Calculated properties

- calcium indium oxide in Cmcm: r²SCAN computed band gap 2.4 eV [experimental value: CaIn2O4 (orthorhombic, Pnma): band gap 3.88 eV (powder, diffuse reflectance)]
- Cd2MgS2Te in Imm2: HSE computed band gap 2.0 eV
- Ni3Pd in I4/mmm: r2SCAN+SOC computed band gap 0.0 eV
- Co3NiAl4 in Im-3m: PBEsol+SOC computed band gap 0.0 eV